First-principles data

| compound | space group | system | method | atomic volume [Å^3/atom] | experiment |
|---|---|---|---|---|---|
| BiPTe2 | No. 156 | - | MACE-MPA-0+D3(BJ) (machine-learned potential) | 28 | - |
| B2 CoGa | Pm-3m | - | RPBE | 12 | volume = 11.98 Å³/atom (diffraction) |
| Nb | Im-3m | - | DFT (PBEsol) | 18 | volume = 18.07 Å³/atom (diffraction) |
| strontium titanium tin oxide Sr2TiSnO6 | No. 87 | -4.5% (100) biaxial strain | DFT (PBEsol) | 12 | - |
| iridium molybdenum oxide IrMoO5 | No. 38 | +4.5% (001) biaxial strain | DFT (PBE) | 14 | - |
| ordered HgSe0.5Te0.5 | No. 156 | - | r2SCAN meta-GGA | 33 | - |
| wurtzite ZnO | P63mc | +2% uniaxial strain along [0001] | revPBE+D3(BJ) | 12 | unstrained ZnO (P63mc): volume = 11.90 Å³/atom (293 K, diffraction) |
| cadmium zinc titanium selenide CdZnTiSe4 | No. 82 | - | PET-OMAD-S (machine-learned potential) | 25 | - |